{"formula": "TaMoO4", "sg": "P2_1/c, no. 14", "xc": "GGA-PBE", "calculated E_gap [eV]": 0.00}
{"formula": "GeSi3", "sg": "P3m1, no. 156", "xc": "GGA-PBE", "calculated E_gap [eV]": 0.39}
{"formula": "SnSSe", "sg": "P2/m, no. 10", "case": "uniaxial strain ε = +1% along [001]", "xc": "PBEsol+D3(BJ)", "calculated E_gap [eV]": 0.58, "experiment": "SnSSe (alloy, P-3m1): band gap 1.59 eV (nanostructure, diffuse reflectance)"}
{"formula": "Ga2InP3", "sg": "P3m1, no. 156", "xc": "HSE06@PBE", "calculated E_gap [eV]": 1.82}
{"formula": "Ga3AlPAs3", "sg": "Cm", "case": "+2.4% biaxial strain in the (010) plane", "xc": "GGA-PBEsol", "calculated E_gap [eV]": 0.53}
{"formula": "NaCl-type tin(II) selenide", "case": "at the lattice parameters of PbSe", "xc": "HSE03", "remark": "doubtful: the step to a band edge, which was taken from another method's bands, may not hold here", "calculated E_gap [eV]": 0.00, "experiment": "unstrained SnSe (orthorhombic distorted rocksalt): band gap 0.9 eV"}
{"formula": "Ta3NbO10", "sg": "Amm2, no. 38", "case": "-3.6% (001) biaxial strain, out-of-plane dimension fixed", "xc": "GGA-PBEsol", "calculated E_gap [eV]": 3.02}
{"formula": "CoNiAl2", "sg": "P2/m, no. 10", "case": "biaxially strained by -1.5% in the (010) plane", "xc": "WC", "calculated E_gap [eV]": 0.00}